Computed values

Cd2 O7 Sb2 (space group C2/m) by PBE => mean distance from the Sb site to its 4 nearest neighbours 1.928 Å
Cd6Hg2MgZnTe10 (space group Pm) by PBE0@PBE => computed band gap 1.62 eV
Ge1 Mg2 S6 Ti1 (space group R3) by MACE-MPA-0 (machine-learned potential) => shear modulus (Hill average) 18.84 GPa, Young's modulus (Hill average) 51.30 GPa, elastic constant C11 99.97 GPa, elastic constant C12 63.78 GPa, elastic constant C13 34.26 GPa, elastic constant C33 95.94 GPa
C2 Si1 Ta1 (space group R3m) by r2SCAN => density of states within about 0.2 eV of the Fermi level 0.358 states/eV per atom, mean Fermi velocity 3.812 10⁵ m/s, shear modulus (Hill average) 105.3 GPa, Young's modulus (Hill average) 270.7 GPa, elastic constant C11 417.7 GPa, elastic constant C12 117.2 GPa
Al3 In2 N8 Y3 (space group Pm) by PET-OMat-S (machine-learned potential) => energy of formation -1.03 eV per atom
ordered AlP0.25As0.5Sb0.25 (space group Amm2) by PBE => mean electron mass 0.14 electron masses
Mo1 P1 (space group P63/mmc), initially NiAs-type by PBEsol => energy of formation -0.71 eV per atom
F2 H1 P1 (space group P212121), (001) plane strained biaxially by -2.25%, remaining dimensions unchanged by rev-vdW-DF2 (remark: doubtful) => mean electron mass 0.93 electron masses
Mn2FeNi (space group P4/mmm), +0.5% biaxial strain in the (100) plane by PET-MAD-S 1.6 (machine-learned potential) => volume 10.3 Å³ per atom
Pb2TiSnO6 (space group P4/mmm) by rSCAN => hole mass (harmonic mean over directions) 0.503 m_e
Li1 Mg2 (space group P63/mmc), -2% uniaxial deformation along [0001] by PBE => computed band gap 0.00 eV
Al1 N1 P1 Tl1 (space group R3m) by LDA => energy of formation -0.31 eV per atom
CuPt-ordered In0.5Ga0.5Sb, 1 GPa by r2SCAN (remark: without LO-TO splitting) => top optical phonon 213 cm⁻¹
C1 Ga2 O1 (space group P3m1) by PBE => lattice constant a 3.338 Å, lattice constant c 5.318 Å, density 5.420 g/cm³, mean distance to the nearest neighbour 1.990 Å, shortest distance from Ga to its first shell of neighbours 1.956 Å, longest distance from Ga to its first shell of neighbours 2.158 Å
Hf1 N3 Zr2 (space group Immm), (100) plane strained biaxially by +2% by PET-OMat-S (machine-learned potential) => volume 12.3 Å³ per atom
tetragonal TlSe by PET-OMAD-S (machine-learned potential) => volume 27.5 Å³ per atom [measured: volume = 28.02 Å³/atom (diffraction)]